{"formula": "trigonal ordered In0.125Ga0.625Al0.25Se", "sg": "No. 156", "xc": "PET-OMAD-S+D3(BJ) (machine-learned potential)", "cell volume per atom [A^3/atom]": 23.5}
{"formula": "TiPtSi", "sg": "F-43m", "xc": "PET-OMat-S+D3(BJ) (machine-learned potential)", "cell volume per atom [A^3/atom]": 16.5}
{"formula": "monoclinic CuNi3Sn2Bi", "sg": "No. 8", "xc": "DFT-PBE", "cell volume per atom [A^3/atom]": 17.8}
{"formula": "tetragonal AuSbS2", "sg": "No. 99", "case": "uniaxial [110] strain of -1.2%", "xc": "PBE+D3(BJ)", "cell volume per atom [A^3/atom]": 21.4}
{"formula": "rutile TaO2", "sg": "No. 136", "measured": "TaO2 (I41/a): volume 11.31 Å³/atom (diffraction)", "xc": "DFT-PBEsol", "cell volume per atom [A^3/atom]": 11.7}
{"formula": "Sn3SiC4", "sg": "P-43m", "xc": "SevenNet-l3i5 (machine-learned potential)", "cell volume per atom [A^3/atom]": 14.7}
{"formula": "CuScW2O8", "sg": "P2", "xc": "DFT-PBE", "cell volume per atom [A^3/atom]": 11.7}
{"formula": "tetragonal BaPbZr2O6", "sg": "No. 123", "case": "uniaxial [001] strain of -0.8%", "xc": "PET-OMAD-S (machine-learned potential)", "cell volume per atom [A^3/atom]": 14.3}
{"formula": "MgCuSe2", "sg": "P3m1", "xc": "PET-MAD-S 1.6 (machine-learned potential)", "cell volume per atom [A^3/atom]": 23.3}
{"formula": "ScIn2AlO6", "sg": "R3", "xc": "DFT-PBEsol", "cell volume per atom [A^3/atom]": 11.3}
{"formula": "monoclinic AgInCuSn", "sg": "No. 6", "case": "uniaxial [001] strain of -3%", "xc": "PET-OMAD-S (machine-learned potential)", "cell volume per atom [A^3/atom]": 19.4}
{"formula": "anatase TiO2", "measured": "volume 11.36 Å³/atom (diffraction)", "xc": "PBEsol+D3(BJ)", "cell volume per atom [A^3/atom]": 11.1}
{"formula": "tetragonal Ti2Ag", "sg": "No. 139", "xc": "DFT-r2SCAN", "cell volume per atom [A^3/atom]": 17.1}
{"formula": "orthorhombic TiWGe2Si2", "sg": "No. 38", "xc": "DFT-r2SCAN", "cell volume per atom [A^3/atom]": 14.5}
{"formula": "monoclinic ordered PtPdGe0.5Si1.5", "sg": "No. 6", "xc": "DFT-PBEsol", "cell volume per atom [A^3/atom]": 15.1}
{"formula": "monoclinic PtPd3SiGe3", "sg": "No. 6", "case": "(001) in-plane biaxial strain of +2%", "xc": "DFT-PBE", "cell volume per atom [A^3/atom]": 16.6}
{"formula": "Al2PAs", "sg": "P-4m2", "xc": "DFT-PBE", "cell volume per atom [A^3/atom]": 22.2}
{"formula": "TaNi3", "sg": "Pmmn", "case": "-1.2% uniaxial strain along [001]", "measured": "unstrained TaNi3 (Pmmn): volume 12.34 Å³/atom (diffraction)", "xc": "PET-OMat-S (machine-learned potential)", "cell volume per atom [A^3/atom]": 12.2}
{"formula": "TaVSe5", "sg": "I4mm", "xc": "SevenNet-l3i5 (machine-learned potential)", "cell volume per atom [A^3/atom]": 39.7}
{"formula": "monoclinic ordered W0.5Mo0.5SSe", "sg": "No. 8", "case": "uniaxial [001] strain of +1.2%", "xc": "PET-OMAD-S+D3(BJ) (machine-learned potential)", "cell volume per atom [A^3/atom]": 17.7}
{"formula": "GeSi7", "sg": "R3", "case": "-1.5% biaxial strain in the (0001) plane", "xc": "DFT-PBEsol", "cell volume per atom [A^3/atom]": 18.0}
{"formula": "trigonal HfTaAlC", "sg": "No. 164", "case": "P-3m1 site ordering, fraction of unlike pairs = 17%", "xc": "DFT-PBE", "cell volume per atom [A^3/atom]": 15.5}
{"formula": "orthorhombic EuH2", "sg": "No. 62", "measured": "volume 14.20 Å³/atom (diffraction)", "xc": "DFT-PBEsol", "cell volume per atom [A^3/atom]": 12.4}
{"formula": "rhombohedral Sc3GaO6", "sg": "No. 146", "case": "uniaxial [1-100] strain of +3.6%", "xc": "MACE-MPA-0 (machine-learned potential)", "cell volume per atom [A^3/atom]": 11.6}
{"formula": "hexagonal Ag2In", "sg": "No. 194", "xc": "DFT-PBE", "cell volume per atom [A^3/atom]": 19.8}
{"formula": "trigonal CrTiNbN3", "sg": "No. 156", "xc": "DFT-PBEsol", "cell volume per atom [A^3/atom]": 9.4}
{"formula": "trigonal Au2Ag2In", "sg": "No. 156", "xc": "PET-OMat-S (machine-learned potential)", "cell volume per atom [A^3/atom]": 19.2}
{"formula": "monoclinic ordered Cd0.75Zn0.25Se", "sg": "No. 8", "case": "(010) in-plane biaxial strain of -1%", "xc": "Stillinger-Weber (force field)", "cell volume per atom [A^3/atom]": 26.0}
{"formula": "TaNbO5", "sg": "Pmm2", "xc": "DFT-PBE", "cell volume per atom [A^3/atom]": 14.2}
{"formula": "rhombohedral Pt2Cd3Sn", "sg": "No. 160", "xc": "DFT-PBE", "cell volume per atom [A^3/atom]": 22.4}
{"formula": "Ta3VS10", "sg": "Cm", "xc": "DFT-PBEsol", "cell volume per atom [A^3/atom]": 24.5}
{"formula": "tetragonal Mn2Al2PbSi", "sg": "No. 99", "case": "AFM, alternating (001) planes", "xc": "DFT (LDA)", "cell volume per atom [A^3/atom]": 15.4}